rutile-type calcium dibromide by GGA-PBEsol -> volume per atom 32.8 Å³ per atom [lab value: CaBr2 (Pnnm): volume 32.74 Å³/atom (diffraction)]
NbTaB3 (space group C2/m), superlattice period 2 + 2 by PET-OMat-S (machine-learned potential) -> volume per atom 10.1 Å³ per atom
HgIn4SeS2 (space group P2/m) by r²SCAN -> volume per atom 24.4 Å³ per atom
TiZrBa2O6 (space group P4/mmm), superlattice period 1 + 1 by MS-PBEl -> volume per atom 14.1 Å³ per atom